1. MgTiGa2 (P4/mmm), +1.6% uniaxial strain along [001]: DFT-r2SCAN (remark: without LO-TO splitting) highest optical phonon frequency at Γ 328 cm-1
2. Co2PdSi2 (P4/mbm): GAM computed energy band gap 0.0 eV
3. Ba₂GeTe₅ (Cm): PET-OMat-S (machine-learned potential) mean atomic volume 39 Å^3/atom
4. Cs2SnCl4Br2 (I4/mmm): PET-MAD-S 1.6 (machine-learned potential) bulk elastic modulus 12 GPa
5. Na2Tl3Br5 (C2/m): WC computed lowest direct bandgap 2.682 eV
6. CdAt2 (R-3m), at 1.5 GPa: r2SCAN+D3(BJ) lowest q = 0 optical phonon frequency ν_opt (minus sign if imaginary) 42.97 cm-1
7. BaScSe₂ (R3̄m): DFT-r2SCAN (remark: doubtful) ρλ along the c-axis 20.70 10⁻¹⁶ Ω m²
8. NaLaTi₂O₆ (R3): MS1 (remark: doubtful) electron band mass 0.80 m₀
9. ZrCoNiZn (F4̄3m), under uniaxial strain of +1% in the [111] direction, other dimensions fixed: DFT-HSE06 (remark: without LO-TO splitting) highest optical phonon frequency at Γ 230 cm-1
10. CaAgSb (P6₃mc): DFT-r2SCAN electron band mass 0.35 m₀
11. Y₂CBr₂ (R3̄m), [112̄0]–[0001] shear strain: +1.2%: DD-RSH-CAM computed energy band gap 1.9 eV
12. BeZn₃Te₄ (P4̄3m): DFT-r2SCAN cell parameter a 6.001 Å, calculated density 5.499 g/cm3, average nearest-neighbour interatomic distance 2.543 Å, average distance from Zn to its 4 nearest neighbors 2.638 Å
13. Nb₅VIn₂ (I4/mmm): DFT-r2SCAN mean atomic volume 18 Å^3/atom
14. SnCSi₆ (Pmm2): r2SCAN+rVV10 mean atomic volume 18 Å^3/atom
15. MgY₃N (Pm3̄m), under biaxial strain of -3% in the (001) plane: DFT-PBEsol (remark: doubtful: the average over energy may be far from the value at the Fermi level itself, and can even change the other way) N(E) within ~0.2 eV of EF 0.999 states/eV per atom
16. CrSbF₆ (R3̄): PBEsol+U (remark: without LO-TO splitting) highest optical phonon frequency at Γ 543 cm-1
17. wurtzite CdSe (P6₃mc): DFT-PBEsol (remark: without LO-TO splitting) highest optical phonon frequency at Γ 185 cm-1
18. VWRhPt (Pmmm), +1.5% shear strain between [100] and [001]: HSEsol computed energy band gap 0.0 eV
19. ZnAsInS₄ (Imma): DFT-PBEsol electron band mass 0.26 m₀
20. ZrNi₄In (F4̄3m): HSE12+SOC N(E) within ~0.2 eV of EF 0.507 states/eV per atom
21. Ga₃SbN₃As (P3m1): MACE-MPA-0 (machine-learned potential) mean atomic volume 16 Å^3/atom
22. LaRh2PtB (P4/mmm), on the lattice of YRh2PtB: DFT-HSE06 computed energy band gap 0.0 eV
23. Y₃FeSb (Pm3̄m): DFT-HSE06 bulk elastic modulus 58 GPa
24. Ba2MoZnN (P4/mmm): SevenNet-l3i5 (machine-learned potential) mean atomic volume 25 Å^3/atom
25. MgO, ε_[001] = +1%, uniaxial: DFT-HSE06 computed energy band gap 6.5 eV; vs observed: unstrained MgO (Fm-3m): band gap = 7.8 eV
26. RbKTe5 (Cm): DFT-r2SCAN S-wave velocity of the polycrystalline material 1.290 km/s, Debye temperature ΘD from the average sound velocity 126.1 K
27. AgIn2SbS2 (I-4m2): DFT-PBEsol (remark: without LO-TO splitting) highest optical phonon frequency at Γ 272 cm-1
28. HfNiPtPd (Pmmm): DFT-PBEsol bulk elastic modulus 220 GPa
29. ordered SrAl₂Te₂.₅Se₁.₅ (P1): DFT-PBEsol electron band mass 0.39 m₀
30. ordered Rb₀.₅K₀.₅Sr₀.₂₅Ca₀.₇₅Sb (Fmm2): DFT-r2SCAN formation enthalpy -1.0 eV per atom
31. Ba₂NiTeO₆ (Fm3̄m): DFT-HSE06 (remark: not the ground state) computed energy band gap 3.4 eV
32. CaF2 (Pnma): DFT (LDA) energy relative to the fluorite phase 31.75 meV/atom